compound; symmetry; case; method; result; measured
orthorhombic HfZrPt2Ga4; Amm2, orthorhombic; -; r2SCAN; "lattice parameter a 6.413 Å; b lattice parameter 4.230 Å; lattice parameter c 9.836 Å; density ρ 11.69 g/cm^3; mean NN distance 2.600 Å; shortest bond length from Zr to its first coordination sphere 2.817 Å"; -
orthorhombic tridymite (SiO2); C222_1, orthorhombic; under uniaxial strain of +0.8% in the [100] direction; HSE06; "lattice parameter a 5.070 Å; b lattice parameter 8.849 Å; lattice parameter c 8.386 Å; density ρ 2.122 g/cm^3; mean NN distance 1.605 Å; shortest bond length from Si to its first coordination sphere 1.602 Å"; "SiO2 (C2221): a = 5.034, b = 8.755, c = 8.212 Å (diffraction, on the paper's own axes); unstrained SiO2 (α-tridymite, C2221): density = 2.26 g/cm³ (natural mineral)"
tetragonal Y4Au3Li; P4/mmm, tetragonal; biaxially strained by +2.4% in the (001) plane; r2SCAN; "lattice parameter a 3.716 Å; lattice parameter c 14.14 Å; density ρ 8.108 g/cm^3; mean NN distance 3.103 Å; shortest bond length from Li to its first coordination sphere 3.273 Å; largest Li–ligand distance in the first coordination shell 3.716 Å"; -
trigonal W2Ti2S7Se; P3m1, trigonal; -; r²SCAN+D3(BJ); "lattice parameter a 3.254 Å; lattice parameter c 24.63 Å; density ρ 5.638 g/cm^3; mean NN distance 2.422 Å; shortest bond length from W to its first coordination sphere 2.423 Å; largest W–ligand distance in the first coordination shell 2.424 Å"; -
monoclinic SrMgAg2Si2; C2/m, monoclinic; -; PBEsol; "lattice parameter a 7.568 Å; b lattice parameter 4.371 Å; lattice parameter c 7.306 Å; density ρ 5.274 g/cm^3; mean NN distance 2.708 Å; average distance from Ag to its 7 nearest neighbors 2.717 Å"; -
1T-HfSe2; P-3m1, trigonal; under uniaxial strain of +1% in the [0001] direction; r²SCAN+D3(BJ); "lattice parameter a 3.743 Å; lattice parameter c 6.260 Å; density ρ 7.355 g/cm^3; mean NN distance 2.663 Å; shortest bond length from Se to its first coordination sphere 2.663 Å; largest Se–ligand distance in the first coordination shell 2.663 Å"; "unstrained HfSe2 (CdI2 type, P-3m1): a = 3.744 Å; unstrained HfSe2 (P-3m1): density = 7.46 g/cm³"
orthorhombic YAuOSe; Cmme, orthorhombic; -; r2SCAN; "lattice parameter a 5.588 Å; b lattice parameter 5.620 Å; lattice parameter c 9.580 Å; density ρ 8.408 g/cm^3; mean NN distance 2.394 Å"; -
tetragonal Ta4CoSi; I422, tetragonal; under uniaxial strain of -0.8% in the [110] direction; r2SCAN; "lattice parameter a 6.136 Å; lattice parameter c 4.985 Å; density ρ 14.35 g/cm^3; mean NN distance 2.577 Å; shortest bond length from Co to its first coordination sphere 2.493 Å; largest Co–ligand distance in the first coordination shell 2.627 Å"; -
Cd2MnI5Cl; Cm; -3% uniaxial strain along [100]; r²SCAN+rVV10; "lattice parameter a 6.921 Å; b lattice parameter 12.64 Å; lattice parameter c 6.864 Å; density ρ 5.255 g/cm^3; mean NN distance 2.783 Å; shortest bond length from Cd to its first coordination sphere 2.760 Å"; -
VMnGa; I4mm; -; r2SCAN; "lattice parameter a 2.967 Å; lattice parameter c 8.520 Å; density ρ 7.778 g/cm^3; mean NN distance 2.458 Å; shortest bond length from Ga to its first coordination sphere 2.581 Å; largest Ga–ligand distance in the first coordination shell 2.967 Å"; -
tetragonal In2SeI4; I4/mmm, tetragonal; -; HSE06; "lattice parameter a 8.112 Å; lattice parameter c 9.046 Å; density ρ 4.553 g/cm^3; mean NN distance 3.040 Å"; -
TaRuNiAl; P4mm; -; r2SCAN; "lattice parameter a 2.993 Å; lattice parameter c 6.217 Å; density ρ 10.96 g/cm^3; mean NN distance 2.582 Å"; -